Q: What does rev-vdW-DF2 give for Cr3MoAs4 [P2/m]?
A: The DOS near E_F (about ±0.2 eV) is 0.742 states/eV per atom, the spin polarisation of the electronic states near the Fermi level is 25.79 % and the maximum local spin moment is 2.546 μB.

Task: estimate the optB86b-vdW result for C40 VSi2.
Answer: DOS near E_F (about ±0.2 eV) 0.581 states/eV per atom

Task: estimate the DFT-PBE result for Ti3Hf2C2N3 [Cm] (-3% biaxial strain in the (010) plane).
Answer: DOS near E_F (about ±0.2 eV) 0.302 states/eV per atom

Task: estimate the DFT-PBEsol result for NiSi2 [Fm-3m].
Answer: DOS near E_F (about ±0.2 eV) 0.298 states/eV per atom and mean carrier speed at the Fermi energy 6.584 10⁵ m/s

Q: What does DFT-PBEsol give for AgAu4Pd [P-6m2] (at 9 GPa) (remark: doubtful)?
A: The DOS near E_F (about ±0.2 eV) is 0.328 states/eV per atom.

Task: estimate the DFT-PBE result for CaMn2As2 [P-3m1] (+1% biaxial strain in the (0001) plane) (remark: doubtful).
Answer: DOS near E_F (about ±0.2 eV) 0.217 states/eV per atom

Task: estimate the DFT-PBE result for TaV2MoSe6 [R3] (remark: doubtful).
Answer: DOS near E_F (about ±0.2 eV) 0.480 states/eV per atom and maximum local spin moment 1.905 μB

Task: estimate the DFT-PBE result for Ta2NbSi6 [C222] (+1% biaxial strain in the (001) plane) (remark: doubtful: the average over energy may be far from the value at the Fermi level itself, and can even change the other way).
Answer: DOS near E_F (about ±0.2 eV) 0.361 states/eV per atom

Task: estimate the DFT-PBE result for W2PtSe2Te4 [P3m1].
Answer: DOS near E_F (about ±0.2 eV) 0.410 states/eV per atom

Task: estimate the DFT (r2SCAN) result for WMoN2 [Pmm2] (+1% uniaxial strain along [100]) (remark: doubtful: the average over energy may be far from the value at the Fermi level itself, and can even change the other way).
Answer: DOS near E_F (about ±0.2 eV) 0.518 states/eV per atom

Task: estimate the DFT-PBEsol result for Ta2Al3 [P4/m].
Answer: DOS near E_F (about ±0.2 eV) 0.448 states/eV per atom, G_H 83.16 GPa, Young's modulus (Voigt–Reuss–Hill average) 211.3 GPa, second-order elastic constant C11 260.0 GPa, second-order elastic constant C12 94.72 GPa and second-order elastic constant C13 117.7 GPa

Q: What does DFT (r2SCAN) give for LaAg2 [Imma] (+1% biaxial strain in the (010) plane)?
A: The DOS near E_F (about ±0.2 eV) is 0.818 states/eV per atom, the strain energy E_s is 1.734 meV atom⁻¹ and the average in-plane stress (σ_xx + σ_yy)/2 (tensile > 0) is 0.983 GPa.

Q: What does DFT-PBEsol give for In2BiBr [Imm2] (+1.5% biaxial strain in the (001) plane)?
A: The DOS near E_F (about ±0.2 eV) is 0.332 states/eV per atom, the mean carrier speed at the Fermi energy is 6.464 10⁵ m/s, the strain energy E_s is 3.388 meV atom⁻¹ and the average in-plane stress (σ_xx + σ_yy)/2 (tensile > 0) is 1.017 GPa.

Q: What does DFT-PBE give for Mn2Au [I4/mmm] (remark: not the ground state)?
A: The DOS near E_F (about ±0.2 eV) is 0.658 states/eV per atom, the mean carrier speed at the Fermi energy is 4.170 10⁵ m/s, the spin polarisation of the electronic states near the Fermi level is -8.37 % and the maximum local spin moment is 3.354 μB.
In experiments on it, the ordered moment is 4 μB (tetragonal I4/mmm, for Mn, neutron powder diffraction).

Q: What does DFT (r2SCAN) give for GaBNAs [P3m1] (at 1.5 GPa)?
A: The DOS near E_F (about ±0.2 eV) is 0.181 states/eV per atom.

Q: What does DFT (LDA) give for Pt3TeSe5 [P3m1]?
A: The DOS near E_F (about ±0.2 eV) is 0.300 states/eV per atom.

Q: What does DFT (r2SCAN) give for PdAuSn8 [C222]?
A: The DOS near E_F (about ±0.2 eV) is 0.340 states/eV per atom.

Q: What does DFT-PBE give for CuSbSe2 [R3m] (at 2 GPa)?
A: The DOS near E_F (about ±0.2 eV) is 0.460 states/eV per atom and the mean carrier speed at the Fermi energy is 4.009 10⁵ m/s.

Task: estimate the DFT-PBEsol result for CoNiSi4 [R-3m] (+0.5% biaxial strain in the (10-10) plane).
Answer: DOS near E_F (about ±0.2 eV) 0.180 states/eV per atom, strain energy E_s 0.633 meV atom⁻¹ and average in-plane stress (σ_xx + σ_yy)/2 (tensile > 0) 1.559 GPa

Q: What does DFT-PBE give for CaCoCO2 [P4/mmm]?
A: The DOS near E_F (about ±0.2 eV) is 0.625 states/eV per atom, the spin polarisation of the electronic states near the Fermi level is -22.06 % and the maximum local spin moment is 0.318 μB.

Q: What does DFT-PBEsol give for RbW2O6 [Fm-3m] (+3% biaxial strain in the (001) plane, other dimensions held)?
A: The DOS near E_F (about ±0.2 eV) is 0.158 states/eV per atom, the strain energy E_s is 39.64 meV atom⁻¹ and the average in-plane stress (σ_xx + σ_yy)/2 (tensile > 0) is 15.32 GPa.

Q: What does DFT-PBE give for PtPd5Si3 [Amm2] (+1.5% uniaxial strain along [001])?
A: The DOS near E_F (about ±0.2 eV) is 0.206 states/eV per atom, the strain energy E_s is 0.846 meV atom⁻¹ and the longitudinal stress in uniaxial tension (+) or compression (−) is 1.266 GPa.

Q: What does optB88-vdW give for MoP2 [C2/m] (+2.25% shear strain between [010] and [001])?
A: The DOS near E_F (about ±0.2 eV) is 0.240 states/eV per atom.

Q: What does DFT-PBE give for Sr2In2SnPb [P3m1]?
A: The DOS near E_F (about ±0.2 eV) is 0.304 states/eV per atom.

Q: What does PW91 give for Sr2SnPbO6 [Pmm2] (remark: doubtful)?
A: The DOS near E_F (about ±0.2 eV) is 0.055 states/eV per atom.

Task: estimate the DFT-PBEsol result for Na3Bi2 [C2/c] (remark: doubtful).
Answer: DOS near E_F (about ±0.2 eV) 0.294 states/eV per atom

Q: What does DFT (r2SCAN) give for GaBSb2 [R3m] (on the lattice of InBSb2) (remark: doubtful)?
A: The DOS near E_F (about ±0.2 eV) is 0.048 states/eV per atom.

Q: What does revPBE give for L12 PtAu3 (-1% uniaxial strain along [111]) (remark: doubtful: the k-mesh, or the interpolation on it, may be too coarse)?
A: The DOS near E_F (about ±0.2 eV) is 0.456 states/eV per atom and the mean carrier speed at the Fermi energy is 6.694 10⁵ m/s.

Task: estimate the DFT-PBE result for PtAl [Pm-3m] (on the lattice of NiAl).
Answer: DOS near E_F (about ±0.2 eV) 0.301 states/eV per atom and mean carrier speed at the Fermi energy 10.36 10⁵ m/s

Task: estimate the DFT (r2SCAN) result for SnZr2CGe2 [I-4m2] (-4.5% biaxial strain in the (001) plane).
Answer: DOS near E_F (about ±0.2 eV) 0.443 states/eV per atom, strain energy E_s 22.31 meV atom⁻¹ and average in-plane stress (σ_xx + σ_yy)/2 (tensile > 0) -3.141 GPa

Task: estimate the PW91 result for Cs2PtAuH6 [Fm-3m].
Answer: DOS near E_F (about ±0.2 eV) 0.153 states/eV per atom, second-order elastic constant C11 -4.36 GPa, second-order elastic constant C12 34.87 GPa and second-order elastic constant C44 18.42 GPa

Q: What does DFT (LDA) give for FeGa [Pm-3m] (on the lattice of RuGa)?
A: The DOS near E_F (about ±0.2 eV) is 1.323 states/eV per atom, the mean carrier speed at the Fermi energy is 2.410 10⁵ m/s, the spin polarisation of the electronic states near the Fermi level is -73.40 % and the maximum local spin moment is 0.809 μB.